Within HSE06, MoO3 in Fdd2 is found to have a calculated lowest direct bandgap of 4.48 eV. In the lab, MoO3 (orthorhombic alpha-MoO3, Pnma) shows a smallest direct gap of 3.2 eV (nanostructure, diffuse reflectance spectroscopy). LiRbCsPO4 in Pnma, orthorhombic was studied in r2SCAN, where its ΔH_f equals -2.4 eV per atom.